r2SCAN run on ordered Ge0.25Si0.75 (Pmc2_1) finished: lowest zone-center optical phonon frequency (negative if imaginary) = 79.05 1/cm
PET-OMat-S (machine-learned potential) run on GeIrNi2Si2 (Pm) finished: atomic volume = 13.0 A^3/atom
PBE run on Ag2NbO6Ta (R3) finished: second-order elastic constant C11 = 183.3 GPa, second-order elastic constant C12 = 112.9 GPa, second-order elastic constant C13 = 53.65 GPa, second-order elastic constant C33 = 98.30 GPa, second-order elastic constant C44 = -1.71 GPa
MACE-MPA-0 (machine-learned potential) run on BaSrTi2O6 (BST50) (Fm-3m), +0.75% biaxial strain in the (111) plane finished: elastic strain energy = 1.621 meV/atom, mean in-plane normal stress in the tension-positive convention = 2.700 GPa
PBEsol run on perovskite-type CMn4 (Pm-3m), on the lattice of Mn4N (remark: doubtful: the run may have ended in a false, metastable or unconverged electronic or spin state) finished: net spin moment = 0.00 Bohr magnetons per atom
r2SCAN run on Fe2LaP2 (I4/mmm), +1.6% biaxial strain in the (001) plane, other dimensions held finished: computed band-gap energy = 0.00 eV [experimental value: unstrained Fe2LaP2 (I4/mmm): band gap 0 eV (a metal, no gap)]
PBE run on In2NP (R3m) finished: atomic volume = 21.0 A^3/atom
LDA run on CoHf2PtSi4 (Pm) finished: E_f = -0.56 eV/atom
PBEsol run on ordered Sn0.5Si0.5O2 (P2_1/c) finished: lowest zone-center optical phonon frequency (negative if imaginary) = 137.6 1/cm, mean high-frequency relative permittivity = 4.066, zero-frequency electronic refractive index (directional average) = 2.017
PBE run on TiAu2 (I4/mmm), +0.8% biaxial strain in the (001) plane finished: computed band-gap energy = 0.00 eV
PET-OMat-S (machine-learned potential) run on Ta2VO6 (P-421m) finished: polycrystalline shear modulus in the Voigt-Reuss-Hill approximation = 86.66 GPa, Hill-averaged Young's modulus = 223.3 GPa, energy relative to the P42/mnm ordering = 16.96 meV/atom, ν_VRH = 0.288, longitudinal sound velocity v_l (polycrystalline) = 6.127 km s⁻¹, transverse sound velocity v_t of the polycrystalline aggregate = 3.342 km s⁻¹
vdW-DF-cx run on BaO6SrZr2 (Amm2) (remark: doubtful) finished: CBM effective mass = 0.48 m_e
PBE run on C2SiTi4Zn (P-6m2) finished: E_f = -0.71 eV/atom
PET-MAD-S 1.6 (machine-learned potential) run on CaWO4 (I41/amd) finished: polycrystalline shear modulus in the Voigt-Reuss-Hill approximation = 30.33 GPa, Hill-averaged Young's modulus = 80.74 GPa, second-order elastic constant C11 = 153.6 GPa, second-order elastic constant C12 = 34.71 GPa, second-order elastic constant C13 = 46.64 GPa, second-order elastic constant C33 = 154.7 GPa [experimental value: CaWO4 (I41/a): Young's modulus 96 GPa; CaWO4 (tetragonal, I41/a): shear modulus 37.18 GPa (295 K, Hill average of measured adiabatic single-crystal elastic constants)]
LDA run on NiSi (nickel monosilicide) (Pmmn), +1.2% uniaxial strain along [010] finished: lowest zone-center optical phonon frequency (negative if imaginary) = 185.2 1/cm
PBEsol run on GeSr3Te (P3m1) finished: computed band-gap energy = 0.39 eV
PBEsol run on CoRu2Sn (P4_2/mmc) finished: atomic volume = 14.2 A^3/atom
r2SCAN run on Y3GeN3O2 (Fmm2), -0.75% biaxial strain in the (001) plane finished: cell length a = 9.055 Å, lattice constant b = 11.00 Å, c lattice constant = 9.009 Å, theoretical density = 6.119 g/cc, average distance from each atom to its closest neighbor = 2.050 Å, shortest Y nearest-neighbour distance = 2.213 Å
HSE06@PBE run on ordered Ge0.25Si0.75O2 (C2/m), -1% biaxial strain in the (100) plane finished: computed band-gap energy = 6.13 eV
AM05 run on AsGaInSb (R3m) finished: atomic volume = 28.5 A^3/atom
PBEsol run on TiSi2 (titanium disilicide) (Fm-3m) (remark: without LO-TO splitting) finished: highest Γ-point phonon frequency = 310 1/cm
vdW-DF2 run on high quartz (silicon dioxide), +1% uniaxial strain along [0001] finished: computed smallest direct gap = 5.641 eV [experimental value: unstrained SiO2 (P42/mnm): optical gap 8.75 eV (single crystal, 290 K, optical absorption threshold)]
LDA run on GeO2Zn (P4mm) (remark: doubtful) finished: directional harmonic mean hole mass ⟨1/m_h*⟩⁻¹ = 0.878 m_e
MACE-MPA-0 (machine-learned potential) run on BaHfS3 (barium hafnium sulfide) (P6_3/mmc) finished: lowest zone-center optical phonon frequency (negative if imaginary) = -64.51 1/cm
PBEsol run on AlLa2O6Sc (C2/m) finished: CBM effective mass = 0.89 m_e
PBEsol run on beta-gallium(III) oxide (C2/m), +3% biaxial strain in the (100) plane finished: maximum first-shell Ga–neighbour separation r_max = 2.136 Å, perpendicular strain ε_⊥ along the (100) normal = -3.598 %
PBEsol run on Sr2ZrSnO6 (Fm-3m) finished: E_f = -2.84 eV/atom
optB88-vdW run on Sn3Si7 (I-4m2) finished: mean density of states in a window of roughly ±0.2 eV centred on E_F = 0.109 states/eV per atom
HSE06@PBE run on ordered Hf0.5Zr0.5O2 (Pc) finished: computed smallest direct gap = 5.789 eV
PBEsol run on ordered PbS0.5Se0.5 (R-3m) (remark: without LO-TO splitting) finished: highest Γ-point phonon frequency = 189 1/cm
GFN1-xTB (tight binding) run on AlGa3SbP3 (R3m) finished: second-order elastic constant C44 = 28.53 GPa, ν_VRH = 0.300, Vickers hardness predicted by an empirical model = 4.730 GPa, longitudinal sound velocity v_l (polycrystalline) = 5.235 km s⁻¹, transverse sound velocity v_t of the polycrystalline aggregate = 2.798 km s⁻¹, Debye temperature Θ_D from the average sound velocity = 325.4 K
vdW-DF-cx run on CuNiSc2V2 (P4/mmm) finished: mean density of states in a window of roughly ±0.2 eV centred on E_F = 0.912 states/eV per atom